First-principles data

PBEsol predicts that ordered MgS0.8Te0.2 (100) (I-4m2) (6.2 Å thick) has an E_surf of 0.57 J/m2. PBE+D3(BJ) predicts that an ultrathin sheet of BiNaAsBr (R3m) (1-layer) has an enthalpy of formation of -0.52 eV/atom. r2SCAN predicts that ordered Ga0.5Al0.5N (11-20) (R3m) (9.4 Å thick) has an E_surf of 2.26 J/m2. WC predicts that the (001) surface of rock-salt CaTe (Fm-3m) (15.7 Å film) has an electron affinity (EA) of 2.74 eV. In experiments on CaTe (Fm-3m), the electron affinity is 3.53 eV (temperature dependence of conductivity and thermionic emission).